Computed values

formula	symmetry	system	theory	remark	result	observed
(041)-oriented orthorhombic In2NiTb surface	Cmcm	NSP calculation	r²SCAN+rVV10	-	surface energy 1.38 J m⁻²	-
rock salt PbTe	Fm-3m	-	LAK	-	enthalpy of formation -0.48 eV atom⁻¹	formation enthalpy = -70.6 kJ/mol, or -0.366 eV per atom (at 298 K)
α-O4SiTh	-	-	DD-r²SCANH with spin-orbit coupling	-	lowest direct band-to-band transition energy minus band gap in DD-r2SCANH 0.12 eV	-
tetragonal HgMg2Se5Zn2	I-4m2	-	r2SCAN meta-GGA	-	BTE-calculated LTC along the a axis at room temperature using r2SCAN 3.39 W m-1 K-1; lattice thermal conductivity along the b axis at room temperature (BTE, r2SCAN) 3.39 W m-1 K-1; lattice thermal conductivity κ_L in the c direction at room temperature from the phonon BTE with the r2SCAN functional 1.31 W m-1 K-1; thermal-conductivity-weighted median phonon mean free path at room temperature from r2SCAN BTE calculations 15.7 nm; directionally averaged lattice thermal conductivity κ_l at room temperature for a monoisotopic composition (Peierls–Boltzmann equation, r2SCAN) 2.80 W m-1 K-1; four-phonon scattering rate of heat-carrying phonons normalized to their total rate at room temperature (Boltzmann equation, r2SCAN functional) 22.0 %	-
orthorhombic Ni2RhTa	Amm2	-	r2SCAN meta-GGA	-	hyperbolic window width ΔE 0.00 eV; chroma in the L*a*b* color space 1; L* colour parameter 82; red–green coordinate a* -1; yellowness (b*) 0.0; minimum ħω_p over polarizations 2.05 eV	-
(010)-oriented monoclinic AsSc5Te5 surface	C2/m	-	r2SCAN meta-GGA	-	work function Φ 3.82 eV	-
CaHo2ZrN4	Fmm2	-	TASK	4f levels left out	theoretical VBM–CBM gap 1.77 eV	-
tetragonal BeTe2Zn	I-42d	-	DD-r²SCANH with spin-orbit coupling	-	lowest direct band-to-band transition energy minus band gap in DD-r2SCANH 0.07 eV	-
rhombohedral BiSbTe3	R3m	-	HSE06 hybrid DFT	-	theoretical VBM–CBM gap 0.64 eV	-
rhombohedral Ag3InY4	R-3m	-	r2SCAN meta-GGA	-	net spin moment 0.00 μB per atom	-
monoclinic NbO4V	C2/m	-	r²SCAN+U	without LO-TO splitting	maximum zone-center phonon frequency (no LO-TO splitting) 856 cm⁻¹	-
orthorhombic GeMgN2	Pna2_1	-	DD-RSH-CAM with spin-orbit coupling	-	theoretical DD-RSH-CAM direct–fundamental gap difference E_g,dir − E_g 0.00 eV	-
tetragonal O2SeY2	I4/mmm	-	r²SCAN+rVV10	-	D_calc 5.51 g/cm3; decomposition energy (negative if stable) 45 meV per atom; E_coh 6.84 eV atom⁻¹	-
triclinic CuFNbO3	P-1	-	r²SCAN+U	-	theoretical VBM–CBM gap 2.54 eV	-
Ba3Au4Sn4	Immm	-	r2SCAN meta-GGA	-	volume 29.2 Å^3/atom	-
rhombohedral AgGaO4Si	R3c	-	r2SCAN meta-GGA	-	modulus of rigidity 21 GPa; modulus of elasticity in tension 56 GPa	-
tetragonal Ag2CdO4Si	I-4	-	HSE06 with independent particles, at long wavelengths	-	Δn(ω→0) (IPA on HSE06 bands) 0.011; n(0) (HSE06, IPA) 1.95	-
orthorhombic HfN2Zn	Pna2_1	-	r2SCAN meta-GGA	-	theoretical minimum direct energy gap 3.49 eV	-
(010)-oriented orthorhombic NbP2Sc3 surface	Pmc2_1	-	r2SCAN meta-GGA	-	surface energy 1.25 J m⁻²	-
huntite-type Al3B4HoO12	-	-	HSE06 hybrid DFT	-	enthalpy of formation -2.96 eV atom⁻¹	-
trigonal Ge2O6Zr	P-31m	-	r²SCAN with independent particles and HSE06's gap, where absorption reaches 1 per μm	by direct transitions alone, 0.17 eV above the indirect gap	E(α = 1 μm⁻¹) 5.50 eV	-
(131)-oriented orthorhombic AlS6Y3 surface	Cmc2_1	-	r2SCAN meta-GGA	-	surface energy 0.71 J m⁻²	-
cubic Pb3SnTe4	Pm-3m	-	r²SCAN+rVV10	-	net spin moment 0.00 μB per atom	-
defect chalcopyrite CdGa2Te4	-	-	r²SCAN+rVV10	-	theoretical VBM–CBM gap 1.60 eV	-
Zn2WO4	C2/c	-	r²SCAN+U	without LO-TO splitting	maximum zone-center phonon frequency (no LO-TO splitting) 877 cm⁻¹	-
rock-salt SrO	Fm-3m	temperature: 300	HSE06 hybrid DFT	-	component of the lattice thermal conductivity tensor along c at room temperature (DFT-HSE06, BTE) 11.64 W m-1 K-1	thermal conductivity = 10 W/(m K) (ceramic, 298 K)
(010)-oriented orthorhombic Be2MgSe3 surface	Cmc2_1	-	r2SCAN meta-GGA	-	surface energy 0.47 J m⁻²	-
rhombohedral Ga3PSe3	R3m	-	r²SCAN+rVV10	-	volume 22.9 Å^3/atom	-
hexagonal GaInO3	P6_3/mmc	-	HSE06 hybrid DFT	-	theoretical VBM–CBM gap 3.31 eV	GaInO3 (β-Ga2O3 type, C2/m): band gap = 3.3 eV (approximate)
tetragonal CuGeInSe4	I-4	-	HSE06 hybrid DFT	-	theoretical minimum direct energy gap 1.73 eV; theoretical band gap with SOC 1.63 eV	CuGeInSe4 (tetragonal): band gap = 1.26 eV
monoclinic F3GaH6N2	C2/m	-	BSE on r²SCAN	-	X-ray linear dichroism (XLD) at the nitrogen K edge 7.84 Mb; E_CBM − E_peak for the first N K-edge XANES peak (BSE) 0.6 eV	-
cubic BaCuGa	P2_13	-	r2SCAN meta-GGA	-	electron–phonon coupling constant times mean square phonon energy (r2SCAN, including any spin–orbit correction) 27 meV²; logarithmic average phonon frequency ω_log 10.2 meV	-